PBEsol gives ScZr4TiSn4 (P4/m) a lowest optical phonon frequency at Γ (imaginary shown as negative) of 80.58 cm-1.

PET-OMAD-S (machine-learned potential) predicts that MoReSe4 (P21/m) (remark: doubtful: it includes the strain energy of another functional's geometry) has an enthalpy of formation of -0.5 eV/atom.

r2SCAN gives CuMnO2 (P-1) (+2% axial strain in the [100] direction) a mean atomic volume of 12 Å³ per atom. When unstrained CuMnO2 (C2/m) is measured, the volume is 11.38 Å³/atom (diffraction).

PBEsol predicts that BaSrPCl (R3m) has an enthalpy of formation of -1.7 eV/atom.

PBEsol predicts that Zr6Co4AgAu (I4/mmm) (-0.5% axial strain in the [001] direction) has an electronic density of states near the Fermi level (within about 0.4 eV) of 1.104 states/eV per atom, a strain energy Es of 0.091 meV/atom and a tension-positive uniaxial stress of -0.289 GPa.

MACE-MPA-0 (machine-learned potential) gives CaMn2P2 (I4/mmm) ((001) biaxial strain, ε = -1%) a mean atomic volume of 15 Å³ per atom.

rVV10 predicts that p-chloranil (C6Cl4O2) ((001) biaxial strain, ε = -1.5%) has a hole eff. mass (directional harmonic avg.) of 2.021 m0, a strain energy Es of 0.416 meV/atom and a mean in-plane stress σ∥ (positive = tensile) of -0.276 GPa.

r2SCAN predicts that D019 MoCo3 (P63/mmc) ((0001) biaxial strain, ε = -0.5%) has an electronic density of states near the Fermi level (within about 0.2 eV) of 0.662 states/eV per atom, a DOS spin polarization near EF of 17.18 % and a maximum local spin moment of 0.831 μ_B.

HSE06 predicts that Be2Si2P3As (Pm) (P1 order with 50% unlike pairs) has an enthalpy of formation of -0.3 eV/atom.

r2SCAN predicts that CaPbTi2O6 (Amm2) has an electron band mass of 0.81 m0.

r2SCAN gives TiVNb2S8 (P-3m1) a magnetization M of 0.1 μB per atom.

EAM (force field) predicts that Cu (+1.5% axial strain in the [001] direction) has a mean atomic volume of 12 Å³ per atom. Experiment gives unstrained Cu (Fm-3m) a volume of 11.49 Å³/atom (180 K, diffraction).